Computed values

compound, symmetry, case, method, result, experiment
MgPbSSe, R3m, +1.2% uniaxial strain along [0001], HSE06@PBE, calculated minimum direct band gap 1.767 eV, -
NbYO₄, P4̄m2, -, B1WC, calculated minimum direct band gap 3.374 eV, NbYO4 (C2/c): band gap = 4.4 eV (transmittance)
SnSi2O6, C222, at 5 GPa, HSE06@PBE, calculated minimum direct band gap 5.306 eV, -
orthorhombic-I HfO₂, Pbca, -, r2SCAN meta-GGA, calculated minimum direct band gap 5.021 eV, HfO2 (phase not stated): smallest direct gap = 5.9 eV
Cr₂BaO₅, Pmmn, "uniaxial [001] strain of +4.5%, laterally clamped", HISS, calculated minimum direct band gap 3.889 eV, -
Zr₃GeO₈, I4̄2m, uniaxially strained by -1.6% along [001], HSE06 hybrid DFT, calculated minimum direct band gap 5.931 eV; strain energy per atom 2.894 meV per atom; longitudinal stress in uniaxial tension (+) or compression (−) -5.107 GPa, -
HfSrO₃, I4/mcm, lattice parameters set to SrTiO₃ values, PBE0, calculated minimum direct band gap 6.911 eV, "HfSrO3 (Pnma): band gap = 6.1 eV (film, spectroscopic ellipsometry)"
AsCl₅, C2/m, pressurized to 1 GPa, HSE06+D3, calculated minimum direct band gap 2.354 eV, -
delafossite CuScO₂, R3̄m, -, HSE06 hybrid DFT, calculated minimum direct band gap 3.713 eV, "optical gap = 3.88 eV (3-layer polytype, powder, UV-vis absorption spectra)"
Cs2AgBiBr6, Fm-3m, "+2.4% biaxial strain in the (001) plane, other dimensions held", DFT-LDA, calculated minimum direct band gap 2.161 eV, "Cs2AgBiBr6 (Fm-3m): smallest direct gap = 2.5 eV (film, optical absorption)"
Ba2BiTaO6, C2/m, -, CAM-B3LYP, calculated minimum direct band gap 6.510 eV, "Ba2BiTaO6 (R-3): band gap = 3.2 eV (film, 40 nm, optical absorption)"
ZnBaNaSb, F4̄3m, -, DFT (PBEsol), calculated minimum direct band gap 0.828 eV, -
Be₄KAs₃, P4/mmm, -, optPBE-vdW, calculated minimum direct band gap 1.075 eV, -
La₂Si₂O₇, C2/m, -, HISS+SOC, calculated minimum direct band gap 7.155 eV, -
Ca3CdO4, Pmmm, -, r2SCAN meta-GGA, calculated minimum direct band gap 3.197 eV, -
ZrSrTeO₆, P312, pressurized to 3 GPa, HSE06 hybrid DFT, calculated minimum direct band gap 4.767 eV; median optical transition energy 11.41 eV, -